Simulation summary

When Hg3 Mg2 Se3 Te3 Zn1 [Cm] is calculated with HSE, the theoretical direct band gap is 0.841 eV.

When Cd4 S3 Se1 [I4/mmm] is calculated with HSE, the theoretical electronic band gap is 0.84 eV.

We ran r²SCAN on Al2 S1 Se2 [Imm2] and found that its volumetric mass density is 3.332 g/cm3, its average nearest-neighbour interatomic distance is 2.280 Å, its lattice parameter a is 3.828 Å, its lattice parameter b is 11.40 Å, its c-axis lattice parameter is 5.571 Å and its Al-site bond length averaged over the 4 nearest neighbours is 2.367 Å.

We ran HISS on wurtzite GaN [P6$_{3}$mc] and found that its theoretical direct band gap is 4.231 eV. In experiments on it, the band gap is 3.44 eV (direct).

We ran GGA-PBEsol on Cu4 Ir1 Ni1 [P4/mmm] and found that its elastic constant C$_{33}$ is 219.0 GPa, its elastic constant C$_{44}$ is 119.4 GPa, its polarization-averaged intraband plasma energy is 5.707 eV, its basal-plane Drude plasma energy ħω_p is 6.404 eV, its c-axis Drude plasma frequency is 3.960 eV and its orientation-averaged ρλ product is 7.541 10⁻¹⁶ Ω m².

We ran HSE on KCsO [P4/nmm] and found that its volume is 28.2 Å³/atom.

We ran r²SCAN on In1 Ta1 Ti2 [P4/mmm] and found that its elastic constant C$_{13}$ is 94.87 GPa, its elastic constant C$_{33}$ is 169.2 GPa, its elastic constant C$_{44}$ is 91.44 GPa, its polarization-averaged intraband plasma energy is 4.303 eV, its basal-plane Drude plasma energy ħω_p is 4.767 eV and its c-axis Drude plasma frequency is 3.178 eV.

We ran r²SCAN on Al1 Ca1 Ga3 O7 [P1] (remark: doubtful: the cell isn't fully relaxed) and found that its lowest optical phonon frequency at Γ (imaginary shown as negative) is 87.82 cm-1.

When As2 B3 In1 Sb2 [Amm2] (-4.5% (001) biaxial strain, out-of-plane dimension fixed) is calculated with TM (remark: doubtful: it relaxed to a cell whose proportions differ from the given one's by over 8%), the electronic DOS in a window of about ±0.2 eV centered on the Fermi energy is 0.177 states/eV per atom, the elastic strain energy is 54.69 meV/atom and the mean in-plane normal stress in the tension-positive convention is -11.68 GPa.

When BaMgRh2N2 [P4/mmm] is calculated with SG4, the volume is 17.6 Å³/atom.

When F6 Pd1 Pt1 [R$\bar{3}$] (uniaxially strained by -0.5% along [0001]) is calculated with GGA-PBEsol, the electronic DOS in a window of about ±0.2 eV centered on the Fermi energy is 1.167 states/eV per atom, the elastic strain energy is 0.047 meV/atom and the longitudinal stress in uniaxial tension (+) or compression (−) is -0.172 GPa.

We ran HSE on Sc2GeTe [P63/mmc] (+3.6% uniaxial strain along [11-20]) and found that its volume is 23.7 Å³/atom.

We ran PET-MAD-S 1.6 (machine-learned potential) on Al4 As1 Ga1 Sb4 [Imm2] (remark: without LO-TO splitting) and found that its highest Γ-point phonon frequency is 346 cm-1.

When Mo2 S1 Se7 Sn2 [P3m1] (keeping the Ti$_{2}$Mo$_{2}$SSe$_{7}$ lattice) is calculated with HSE, the electronic DOS in a window of about ±0.4 eV centered on the Fermi energy is 0.247 states/eV per atom.

When Ge3 Hf1 O8 [P2/m] is calculated with PET-OMat-S (machine-learned potential), the direction-averaged lattice contribution to the thermal conductivity at 300 K is 15.06 W m-1 K-1 and the average lattice thermal conductivity of the isotopically pure crystal at 300 K is 15.34 W m-1 K-1.

We ran r²SCAN-L on Au3 O1 [P$\bar{3}$1m] and found that its electronic DOS in a window of about ±0.2 eV centered on the Fermi energy is 0.255 states/eV per atom.

When Ba1 Pt2 Zn2 [I4/mmm] is calculated with HSE, the formation energy is -0.71 eV/atom.

When Fe2 In1 Re1 [Fm$\bar{3}$m] (keeping the MnFe$_{2}$In lattice) is calculated with PBEsol+DMFT, the largest local d moment surviving at long times in the paramagnet is 1.103 μ_B, the largest unscreened (instantaneous) d-shell local moment is 1.974 μ_B and the quasiparticle mass renormalisation is 2.846.

When Ag1 Cu1 P1 S4 [I$\bar{4}$] is calculated with r²SCAN+rVV10, the electronic DOS in a window of about ±0.2 eV centered on the Fermi energy is 0.633 states/eV per atom.

When Al1 Cu1 Se2 [P6$_{3}$/mmc] is calculated with r²SCAN, the volume is 22.0 Å³/atom. As measured, Al1 Cu1 Se2 (I-42d) has a volume of 21.54 Å³/atom (diffraction).

When Ge1 Pb1 [Pmm2] is calculated with HSE, the electronic DOS in a window of about ±0.2 eV centered on the Fermi energy is 0.134 states/eV per atom.

We ran HSE on CsKCa2Sb2 [P4mm] and found that its theoretical electronic band gap is 2.08 eV.

We ran GGA-PBEsol on Ge6 Ta1 V2 [C222] (keeping the TaNb$_{2}$Ge$_{6}$ lattice) and found that its electron-phonon resistivity at 300 K is 82.5 μΩ cm.

When I2 Sr2 Te1 [R$\bar{3}$m] is calculated with AK13, the CBM effective mass is 0.91 m₀.

We ran r²SCAN on Mo4 Nb1 Si1 [Amm2] and found that its volumetric mass density is 9.068 g/cm3, its average nearest-neighbour interatomic distance is 2.687 Å, its lattice parameter a is 3.238 Å, its lattice parameter b is 4.333 Å, its c-axis lattice parameter is 13.18 Å and its average bond length from Nb to its 14 closest atoms is 2.911 Å.

When Hf2PdIn [P4/mmm] (on the lattice of Hf2CuIn) is calculated with r²SCAN, the average nearest-neighbour interatomic distance is 2.895 Å and the Pd-site bond length averaged over the 12 nearest neighbours is 2.926 Å.

When rhombohedral MoS$_{2}$ is calculated with rev-vdW-DF2, the lowest optical phonon frequency at Γ (imaginary shown as negative) is 281.2 cm-1, the direction-averaged lattice contribution to the thermal conductivity at 300 K is 61.10 W m-1 K-1, the 300 K lattice thermal conductivity (LTC) transverse to the c axis is 89.98 W m-1 K-1 and the average lattice thermal conductivity of the isotopically pure crystal at 300 K is 72.25 W m-1 K-1. As measured, MoS2 (P63/mmc) has a thermal conductivity of 52 W/(m K) (298 K, few-layer) and a thermal conductivity of 110 W/(m K) (in the basal plane, 295 K, time-resolved magneto-optic Kerr effect).

When In [Im-3m] is calculated with DFT-LDA, the electronic DOS in a window of about ±0.2 eV centered on the Fermi energy is 0.444 states/eV per atom, the mean magnitude of the group velocity on the Fermi surface is 15.58 10⁵ m/s, the polarization-averaged intraband plasma energy is 10.93 eV and the orientation-averaged ρλ product is 6.585 10⁻¹⁶ Ω m². In the lab, In (I4/mmm) shows a plasma energy of 10.9 eV (unrestricted Drude plus two-Lorentz fit).

We ran MN15-L on Al1 H1 N1 Na1 [P6$_{3}$mc] and found that its CBM effective mass is 0.34 m₀.

We ran r²SCAN on Ba1 Ge2 Pd1 Si1 [I4mm] (biaxially strained by +3% in the (100) plane) and found that its c-axis lattice parameter is 10.51 Å, its volumetric mass density is 6.376 g/cm3, its average nearest-neighbour interatomic distance is 2.733 Å, its shortest Ge–neighbor distance in the first coordination shell is 2.532 Å, its longest Ge–X distance (X = first-shell neighbor) is 2.740 Å and its (100) out-of-plane strain is -2.869 %.

We ran GGA-PBEsol on Al1 Ir1 S1 [Pmn2$_{1}$] and found that its isotropic aggregate V$_{S}$ is 3.041 km s⁻¹ and its elastic-constant Debye temperature T$_{D}$ is 400.8 K.

We ran HSE on Hf2Ti3Rh [R-3m] and found that its electronic DOS in a window of about ±0.2 eV centered on the Fermi energy is 1.098 states/eV per atom.